formula & space group & measured & theory & remark & result \\
\hline
Sb$_2$Te$_2$S & R3m & - & LDA & - & elastic stiffness constant C$_{13}$ 34.08 GPa; elastic stiffness constant C$_{33}$ 63.08 GPa; elastic stiffness constant C$_{44}$ 43.13 GPa; ν$_{VRH}$ 0.252 \\
AlLiS$_2$ & R-3m & - & optB88-vdW & - & elastic stiffness constant C$_{13}$ 19.46 GPa; elastic stiffness constant C$_{33}$ 107.4 GPa; elastic stiffness constant C$_{44}$ 34.75 GPa; ν$_{VRH}$ 0.198; v$_L$ (polycrystal) 7.127 km s⁻¹; shear sound speed (polycrystalline) 4.373 km s⁻¹ \\
SnLi$_8$O$_6$ & P6$_3$cm & - & LDA & - & elastic stiffness constant C$_{13}$ 48.32 GPa; elastic stiffness constant C$_{33}$ 139.6 GPa; elastic stiffness constant C$_{44}$ 56.26 GPa; ν$_{VRH}$ 0.263; v$_L$ (polycrystal) 6.691 km s⁻¹; shear sound speed (polycrystalline) 3.795 km s⁻¹ \\
Zn2PI & P3m1 & - & LDA & - & elastic stiffness constant C$_{13}$ 12.24 GPa; elastic stiffness constant C$_{33}$ 63.36 GPa; elastic stiffness constant C$_{44}$ 7.06 GPa; ν$_{VRH}$ 0.323; v$_L$ (polycrystal) 3.644 km s⁻¹; shear sound speed (polycrystalline) 1.865 km s⁻¹ \\
Ga$_2$TeSe & R3m & - & r²SCAN+D3(BJ) & - & elastic stiffness constant C$_{13}$ 9.52 GPa; elastic stiffness constant C$_{33}$ 29.56 GPa; elastic stiffness constant C$_{44}$ 9.53 GPa; ν$_{VRH}$ 0.231 \\
Mo$_3$Ti & R-3m & - & GGA-PBEsol & - & elastic stiffness constant C$_{13}$ 193.9 GPa; elastic stiffness constant C$_{33}$ 307.6 GPa; elastic stiffness constant C$_{44}$ 95.07 GPa; Drude plasma energy ħω_p averaged over directions 7.224 eV; in-plane Drude plasma frequency 6.752 eV; c-axis unscreened plasma energy 8.085 eV \\
PbB$_2$GeO$_6$ & R-3 & - & GGA-PBEsol & - & elastic stiffness constant C$_{13}$ 93.74 GPa; elastic stiffness constant C$_{33}$ 134.7 GPa; elastic stiffness constant C$_{44}$ 42.32 GPa; ν$_{VRH}$ 0.311; v$_L$ (polycrystal) 5.930 km s⁻¹; shear sound speed (polycrystalline) 3.106 km s⁻¹ \\
In$_2$AsSb & P-4m2 & - & GGA-PBE & doubtful & elastic stiffness constant C$_{13}$ 32.01 GPa; elastic stiffness constant C$_{33}$ 61.15 GPa; elastic stiffness constant C$_{44}$ 26.41 GPa \\
Mg3SSeTe & P3m1 & - & GGA-PBE & - & elastic stiffness constant C$_{13}$ 27.66 GPa; elastic stiffness constant C$_{33}$ 76.01 GPa; elastic stiffness constant C$_{44}$ 12.83 GPa; v$_L$ (polycrystal) 4.540 km s⁻¹; shear sound speed (polycrystalline) 2.248 km s⁻¹; θ$_D$ from the mean sound velocity 247.9 K \\
InYN$_2$ & R-3m & - & GGA-PBE & - & elastic stiffness constant C$_{13}$ 75.80 GPa; elastic stiffness constant C$_{33}$ 281.4 GPa; elastic stiffness constant C$_{44}$ 59.97 GPa; ν$_{VRH}$ 0.286; v$_L$ (polycrystal) 6.065 km s⁻¹; shear sound speed (polycrystalline) 3.321 km s⁻¹ \\
Zn$_4$CdS$_5$ & R3m & - & GGA-PBEsol & - & elastic stiffness constant C$_{13}$ 62.47 GPa; elastic stiffness constant C$_{33}$ 154.7 GPa; elastic stiffness constant C$_{44}$ 24.01 GPa \\
NbHfC$_2$ & P4/mmm & - & r²SCAN & - & elastic stiffness constant C$_{13}$ 130.4 GPa; elastic stiffness constant C$_{33}$ 590.2 GPa; elastic stiffness constant C$_{44}$ 187.8 GPa; ν$_{VRH}$ 0.209; v$_L$ (polycrystal) 7.329 km s⁻¹; shear sound speed (polycrystalline) 4.446 km s⁻¹ \\
Sc$_2$Ge$_2$S$_5$ & P-3m1 & - & LDA & - & elastic stiffness constant C$_{13}$ 25.97 GPa; elastic stiffness constant C$_{33}$ 75.93 GPa; elastic stiffness constant C$_{44}$ 19.38 GPa \\
Ca$_2$H$_2$ClBr & P4mm & - & optB88-vdW & - & elastic stiffness constant C$_{13}$ 30.46 GPa; elastic stiffness constant C$_{33}$ 35.94 GPa; elastic stiffness constant C$_{44}$ 31.23 GPa \\
Zn$_2$MgSe$_3$ & P3m1 & - & GGA-PBE & - & elastic stiffness constant C$_{13}$ 31.09 GPa; elastic stiffness constant C$_{33}$ 95.56 GPa; elastic stiffness constant C$_{44}$ 18.29 GPa \\
Ru & - & C13 = 168 GPa, C33 = 624.2 GPa (hcp, single crystal, 298 K, adiabatic), C44 = 189.2 GPa (hexagonal, single crystal, 293 K, ultrasonic), Poisson's ratio = 0.245 (single crystal, Hill average of measured single-crystal constants), longitudinal speed of sound = 6.75 km/s (single crystal), transverse speed of sound = 3740 m/s (hcp) & r²SCAN & - & elastic stiffness constant C$_{13}$ 187.4 GPa; elastic stiffness constant C$_{33}$ 698.8 GPa; elastic stiffness constant C$_{44}$ 200.9 GPa; ν$_{VRH}$ 0.241; v$_L$ (polycrystal) 7.091 km s⁻¹; shear sound speed (polycrystalline) 4.141 km s⁻¹ \\